DFT results

With r2SCAN, we obtain for orthorhombic Pd₃Se in Cmcm, orthorhombic an electronic DOS in a window of about ±0.2 eV centered on the Fermi energy of 0.341 states/eV per atom.

With PBEsol, we obtain for La_In[0] in hexagonal LaAg₃In₂ in P6₃/mmc, hexagonal (36-atom cell) an electronic DOS in a window of about ±0.4 eV centered on the Fermi energy of 0.415 states/eV per atom.

Calculations on Pb substituting for Sn in a sheet of SnPt2Se6 (1 in 4) with HSE06 yield an EA of 4.40 eV.

With r2SCAN+D3(BJ), we obtain for Se_As in orthorhombic In₂Ga₅As₂Sb₅ in Imm2, orthorhombic (1 in 4) a computed highest occupied to lowest unoccupied eigenvalue gap of 0.000 eV.

Calculations on V_Ga[0] (site 1 of 4) in rhombohedral Ga₆N₅P in R3, rhombohedral (24-atom cell) with PBEsol yield a computed highest occupied to lowest unoccupied eigenvalue gap of 0.000 eV.

Calculations on the tetragonal Hf₂ZrC₃ (110) surface in I4/mmm, tetragonal (6.9 Å film) with PBEsol yield an E_vac − EF of 3.96 eV.

With r2SCAN+rVV10, we obtain for tetragonal LaBiO₂Br₂ in P4mm, tetragonal a median energy of optical transitions of 6.623 eV.

With r2SCAN, we obtain for the tetragonal La₂PdGa (110) surface in P4/mmm, tetragonal (5.1 Å film) a surface energy σ of 0.79 J m⁻².

Calculations on Mg_Bi in monoclinic Ba₂BiTaO₆ (1 in 4) with BEEF-vdW (remark: doubtful: it includes the strain energy of another functional's geometry) yield an energy of substitution of -2.36 eV.

With r2SCAN+rVV10, we obtain for the orthorhombic LuFeO₃ (100) surface (5.5 Å film) (remark: doubtful: the result may have an error that comes from the set-up or the analysis) a maximum atom-resolved spin moment of 3.870 μ_B.

With PBEsol, we obtain for W_Zr (next to 4 Au, 4 In and 4 Zr) in tetragonal Zr₃Au₂In in P4/mmm, tetragonal (1 in 12) an electronic DOS in a window of about ±0.4 eV centered on the Fermi energy of 0.852 states/eV per atom.

Calculations on triclinic CaLaRh₂Sn₄ in P1̄, triclinic with PBEsol yield a volume per atom of 22.4 Å³/atom.

With r2SCAN, we obtain for the rhombohedral ordered Cd₀.₆Zn₀.₄S₀.₂Se₀.₈ (112̄0) surface in R3m, rhombohedral (6.2 Å film) an EA of 3.88 eV.

With HSE06, we obtain for a (10-10) film of Fe6Co5Ni (about 10 Å thick ({211} on the underlying cubic axes), with Pt for the outermost Fe) an E_vac − EF of 4.86 eV.

With r2SCAN, we obtain for Pt_Cu in monoclinic RuNi₂Cu in Cm, monoclinic (1 in 9) an electronic DOS in a window of about ±0.4 eV centered on the Fermi energy of 1.125 states/eV per atom, a spin polarisation in the vicinity of the Fermi level of -29.52 % and a maximum atom-resolved spin moment of 0.788 μ_B.

With MS-B86bl, we obtain for Zr substituting for Sr in tetragonal SrTiO3 in I4/mcm (1 in 8) a computed max. energy gap near EF of 2.884 eV and a computed highest occupied to lowest unoccupied eigenvalue gap of 0.000 eV. As measured, SrTiO3 (perovskite, I4/mcm) has a band gap of 3.25 eV (single crystal, 8 K, time-gated photoluminescence).

Calculations on a freestanding sheet of LuHCl with SG4 yield an E_vac − EF of 3.16 eV.

With r2SCAN+D3(BJ)-ATM, we obtain for the monoclinic Ca₂AlBiO₆ (010) surface in P2₁/c, monoclinic (5.6 Å film) an EA of 4.03 eV.

With r2SCAN, we obtain for the tetragonal SrPt₂Zn₄ (001) surface in P4₂/mnm, tetragonal (10.3 Å film) a surface energy σ of 1.20 J m⁻².

With PBEsol, we obtain for the alpha-WB (100) surface in I4₁/amd, tetragonal (7.8 Å film) an E_vac − EF of 4.78 eV.

Calculations on a freestanding sheet of rhombohedral Ca₂HgI₄ in R3̄m, rhombohedral (1 layer) with r2SCAN yield a hole effective mass mh* harmonically averaged over directions of 3.366 m0.

With HSE06, we obtain for the orthorhombic SrCaMgP₂ (010) surface in Cmc2₁, orthorhombic (8.2 Å film) an ionisation energy of 3.16 eV.

With PBEsol, we obtain for a freestanding sheet of TiS₂I₂ an ionisation energy of 5.77 eV.

With r2SCAN+D3(BJ), we obtain for Nb substituting for Ti in TiAl2Cl8 in C2/c (1 in 4) a total spin magnetic moment of the cell of 9 μ_B and a maximum atom-resolved spin moment of 2.108 μ_B.